DFT results

## AlGaB4 (aluminum gallium boride) (space group Fmm2)
SevenNet-l3i5 (machine-learned potential) results
ω_max(Γ) of the simulation cell: 925.2 cm^-1
energy relative to the Immm ordering: -29.06 meV per atom

## CsTl2OCl (space group P4/mbm)
MACE-MPA-0 (machine-learned potential) results
ω_max(Γ) of the simulation cell: 205.3 cm^-1

## Sn2CuTe2F2 (space group P-4m2)
SevenNet-l3i5 (machine-learned potential) results
ω_max(Γ) of the simulation cell: 206.9 cm^-1

## Li2PbGeS3Se (space group Cmc21), Cm order with 39% unlike pairs
PET-OMat-S (machine-learned potential) results
ω_max(Γ) of the simulation cell: 386.4 cm^-1
energy relative to the Cm ordering with 50% unlike pairs: 1.542 meV per atom

## CrHgTe4 (chromium mercury telluride) (space group P2/m)
MACE-MPA-0 (machine-learned potential) results
ω_max(Γ) of the simulation cell: 209.1 cm^-1

## strontium orthoplumbate (space group Cmce)
PBEsol+D3(BJ) results
ω_max(Γ) of the simulation cell: 657.5 cm^-1

## TlInCuCl2Br2 (space group Cmmm)
PET-MAD-S 1.6 (machine-learned potential) results
ω_max(Γ) of the simulation cell: 275.5 cm^-1
energy relative to the Cmcm ordering: -0.660 meV per atom

## ZrNbCu2Sn4 intermetallic (space group Cm)
SevenNet-0 (machine-learned potential) results
ω_max(Γ) of the simulation cell: 205.1 cm^-1
energy relative to the P4mm ordering: -3.836 meV per atom

## Sr2ScNbO6 (strontium scandium niobium oxide) (space group P4/mbm)
SevenNet-l3i5 (machine-learned potential) results
ω_max(Γ) of the simulation cell: 784.2 cm^-1
energy relative to the I4/m ordering: 51.70 meV per atom

## MgPd2Zn (space group Pm-3m)
PBEsol results
ω_max(Γ) of the simulation cell: 317.9 cm^-1
energy relative to the Fm-3m ordering: 4.335 meV per atom

## Al5PAs3Sb (space group C2), C2 order with 50% unlike pairs
GFN1-xTB (tight binding) results
ω_max(Γ) of the simulation cell: 408.8 cm^-1
energy relative to the Imm2 ordering with 20% unlike pairs: 0.449 meV per atom

## Sr2SnS3 (strontium tin sulfide) (space group C2/m)
SevenNet-l3i5 (machine-learned potential) results
ω_max(Γ) of the simulation cell: 226.6 cm^-1
energy relative to the Immm ordering: 14.32 meV per atom

## BiSb3Te6 (space group C2/c)
PET-OMat-S (machine-learned potential) results
ω_max(Γ) of the simulation cell: 138.9 cm^-1
energy relative to the Imm2 ordering: 5.796 meV per atom

## nickel titanium trioxide (space group R32), R32 order with 88% unlike pairs
PET-OMat-S (machine-learned potential) results
remark: not the ground state
ω_max(Γ) of the simulation cell: 758.2 cm^-1
energy relative to the R-3 ordering with 25% unlike pairs: 52.62 meV per atom

## AgYPo2 (space group Fd-3m)
PET-MAD-S 1.6 (machine-learned potential) results
ω_max(Γ) of the simulation cell: 139.5 cm^-1
energy relative to the R-3m ordering: -0.034 meV per atom

## NpAl3 (space group Pm-3m)
PBEsol results
ω_max(Γ) of the simulation cell: 305.9 cm^-1
largest on-site spin moment: 3.498 μ_B
expt.: ordered moment = 1.3 μB (polycrystal, for Np, neutron diffraction and 237Np Mössbauer spectroscopy)